Simulation summary

* hcp Cd: DFT (PBEsol) (remark: doubtful: the k-mesh, or the interpolation on it, may be too coarse) V/N 20.8 Å3/atom; vs experiment: volume 21.59 Å³/atom (diffraction)
* TaW$_2$CN$_2$ (P-6m2): DFT (LDA) D(E) averaged from about 0.2 eV below to about 0.2 eV above E$_F$ 0.298 states/eV per atom
* ZnGeN$_2$ (R-3m), (0001)-plane biaxial strain: +1%: DFT (PBEsol) V/N 9.6 Å3/atom; vs experiment: unstrained ZnGeN2 (Pna21): volume 11.40 Å³/atom (diffraction)
* Al$_2$PSb (R3m), at the lattice parameters of Al$_2$PAs: DFT (PBEsol) mean nearest-neighbour (NN) spacing 2.353 Å, avg. NN distance at the Sb site (4 neighbors) 2.512 Å
* LaGa$_2$ (P6/mmm): DFT (PBEsol) elastic Debye temperature θ$_D$ 335.9 K
* D022 HfAl$_3$: DFT (LDA) V/N 16.4 Å3/atom
* Al3PAs2 (P3m1), -1% biaxial strain in the (10-10) plane: DFT (PBEsol) (remark: without LO-TO splitting) highest optical phonon frequency at Γ 435 cm^-1
* B2 TiRu (Pm-3m): DFT (PBEsol) lattice constant a 3.046 Å, D$_{calc}$ 8.751 g/cm3, mean nearest-neighbour (NN) spacing 2.638 Å; vs experiment: a = 3.07 Å (diffraction)
* WRu2 (I4/mmm): DFT (r2SCAN) ab-plane ρ × λ 4.541 10⁻¹⁶ Ω m², bulk resistivity × MFP, c direction 6.445 10⁻¹⁶ Ω m²
* TaGaN$_2$ (P3m1): DFT (PBEsol) D$_{calc}$ 9.426 g/cm3, mean nearest-neighbour (NN) spacing 1.980 Å, lattice constant a 3.153 Å, c-axis length 5.702 Å, avg. NN distance at the Ga site (4 neighbors) 1.945 Å
* NaSbF$_6$ (Fm-3m), uniaxial strain ε = -1.5% along [111]: DFT (PBEsol) strain-induced change in total energy 0.348 meV per atom, longitudinal stress in uniaxial tension (+) or compression (−) -0.202 GPa
* antiperovskite Sc$_3$AlC: DFT (r2SCAN) D$_{calc}$ 3.163 g/cm3, mean nearest-neighbour (NN) spacing 2.438 Å, lattice constant a 4.502 Å, avg. NN distance at the Sc site (2 neighbors) 2.251 Å; vs experiment: a = 4.48 Å (perovskite)
* fluorite-type SrCl$_2$ (Fm-3m), uniaxial strain ε = -4.5% along [111]: DFT (PBE) calculated electronic band gap 5.18 eV; vs experiment: unstrained SrCl2 (Fm-3m): band gap 7.5 eV
* AgAl (P-3m1): SevenNet-l3i5 (machine-learned potential) (remark: without LO-TO splitting) highest optical phonon frequency at Γ 284 cm^-1
* Zr3Al (Pm-3m): DFT (PBEsol) intrinsic resistivity at 300 K 31.8 μΩ-cm; vs experiment: resistivity 93 μΩ cm (293 K)
* Ca$_3$PbTe$_4$ (Pm-3m): PET-OMAD-S (machine-learned potential) formation energy from the elements -1.33 eV per atom
* c-BAs: hybrid DFT (HSE06) calculated minimum vertical band gap 4.132 eV; vs experiment: smallest direct gap 4.12 eV (zinc blende, 300 K, spectroscopic ellipsometry)
* TiCd (P4/nmm): DFT (PBEsol) V/N 18.2 Å3/atom; vs experiment: volume 18.88 Å³/atom (diffraction)
* cassiterite (SnO$_2$), under 4 GPa: SevenNet-l3i5+D3(BJ) (machine-learned potential) V/N 12.1 Å3/atom; vs experiment: SnO2 (P42/mnm) at ambient pressure: volume 11.92 Å³/atom (diffraction)
* B1 CaS, under 3 GPa: DFT (PBEsol) hole effective mass (harmonic mean over directions) 0.457 m_e, G$_{Hill}$ 45.95 GPa, E$_{VRH}$ 114.1 GPa, elastic modulus C$_{11}$ 169.4 GPa, elastic modulus C$_{12}$ 25.88 GPa
* TaP (P-6m2): DFT (PBEsol) V/N 15.5 Å3/atom
* zinc-blende InP, (110)-plane biaxial strain: -2%: DFT (PBEsol) V/N 24.8 Å3/atom; vs experiment: unstrained InP (F-43m): volume 25.27 Å³/atom (diffraction)
* zinc-blende AlP (F-43m), -1% uniaxial strain along [001]: DFT (PBE) calculated minimum vertical band gap 3.049 eV; vs experiment: unstrained AlP (F-43m): smallest direct gap 3.6 eV (298 K, at zone centre)
* Zr$_2$VCN$_2$ (P3m1): PET-MAD-S 1.6 (machine-learned potential) compression modulus 231 GPa